Q: What does r2SCAN give for Cs3Co2NbN4 (P-1)?
A: The calculated band gap is 1.10 eV.

Task: estimate the r2SCAN+rVV10 result for Ba4Nd4Cd4OF (I-4).
Answer: volume 32.7 Å³/atom

Task: estimate the r2SCAN result for Na8GdGa6Ge5O24(CH4)(BH4) (#3) (remark: the magnetic order is undecided).
Answer: largest atomic moment 6.80 μB

Task: estimate the r2SCAN result for La5CSb3 (#193).
Answer: shear modulus 33 GPa and Young's modulus 83 GPa

Q: What does LDA against the same mixture relaxed again give for Ti2TaMo3Ru (#62) (compare: mixture)?
A: The energy in LDA above the mixture of its competing phases is 45 meV per atom.

Q: What does r2SCAN give for Nb2Ag2Hg7Pb5S4 (#6)?
A: The density is 9.94 g/cm³, the energy above competing phases is 56 meV/atom, the cohesive energy is 2.75 eV/atom and the states at Fermi level is 0.39 per eV per atom.

Q: What does r2SCAN give for the neutral oxygen vacancy (VO) in Ba2MoO5 (#33)?
A: The change of the net moment by a vacancy is 0.00 μB.

Q: What does r2SCAN give for BiNb2O6 (R3)?
A: The calculated band gap is 0.00 eV.

Task: estimate the r2SCAN result for Ti4Mo2N7 (P-3m1).
Answer: net moment 0.00 μB/atom

Task: estimate the r2SCAN result for RuPt2 (#164) (face: (0 0 1)).
Answer: mean surface energy of the equilibrium shape 1.87 J/m², flatness of the equilibrium shape 1.22, elongation of the equilibrium shape 1, sphericity of the equilibrium shape 0.89, formation energy of a 5 nm particle 0.260 eV per atom and share of the equilibrium shape on {0001} 29 %

Measurements on FeAl2O4 (Fd-3m) find a formation enthalpy of -470 kcal/mol, or -2.91 eV/atom (298 K).
Q: What does r2SCAN+U give for FeAl2O4 (Pm)?
A: The energy of formation is -2.83 eV/atom.

Task: estimate the r2SCAN+rVV10 result for Cu(N2)(AsF6) (P21/c).
Answer: calculated band gap 2.79 eV

When HoNi2B2 (C2/c) is measured, the volume is 12.08 Å³/atom (diffraction).
Task: estimate the r2SCAN result for HoNi2B2 (C2/c).
Answer: volume 11.8 Å³/atom

Task: estimate the r2SCAN+rVV10, against HSE06's band edges result for germanium incorporated on the arsenic sublattice (GeAs) in LiAl3As2Se2 (#115).
Answer: dopant acceptor level above the valence-band top 0.89 eV and defect's deepest level, from the nearer band edge 0.89 eV

Task: estimate the r2SCAN result for K6Ir2O9 (#14).
Answer: net moment 0.00 μB/atom

Q: What does r2SCAN give for the (113) surface of TiW7 (P4/mmm)?
A: The surface energy is 3.68 J/m2.